Simulation summary

| Compound | Space group | Case | lab value | Theory | Cell volume per atom [Å3/atom] |
|---|---|---|---|---|---|
| monoclinic HfO$_{9}$Rb$_{2}$Zr$_{3}$ | P2$_{1}$/m | - | - | r²SCAN | 15 |
| trigonal Cl$_{6}$MgNiRb$_{2}$ | P-3m1 | - | - | r²SCAN+rVV10 | 25 |
| monoclinic NiRhTe$_{4}$ | C2/m | - | - | r²SCAN+rVV10 | 23 |
| tetragonal Al$_{4}$GdLu$_{2}$Sc | P4/mmm | - | - | r²SCAN | 21 |
| VSiP | P4/nmm | - | - | DFT-LDA | 13 |
| rhombohedral Ag$_{3}$F | R-3m | non-spin-polarized | - | r²SCAN | 15 |
| RbLa2Br5 | I4/mcm | - | - | r²SCAN+rVV10 | 31 |
| orthorhombic B$_{2}$MgN$_{2}$O | Cmc2$_{1}$ | - | - | r²SCAN | 8 |
| monoclinic NbO$_{6}$ScSr$_{2}$ | P2$_{1}$/c | - | - | r²SCAN | 13 |
| monoclinic Cs$_{2}$S$_{3}$TeZn$_{3}$ | Cc | - | - | r²SCAN+rVV10 | 27 |
| CsCoFeO4 | P312 | - | - | r²SCAN | 18 |
| tetragonal B$_{2}$GeMo$_{4}$V | I4/mcm | non-spin-polarized | - | r²SCAN | 12 |
| tetragonal F$_{7}$RbSc$_{2}$ | P4/mmm | - | - | HSE | 18 |
| γ-N$_{3}$Nb$_{4}$ | - | - | - | r²SCAN | 12 |
| η2-AlCu | - | - | volume = 14.03 Å³/atom (diffraction) | GGA-PBE | 14 |
| Pt2 Sb1 Sm2 | P4/mbm | - | - | GGA-PBE | 23 |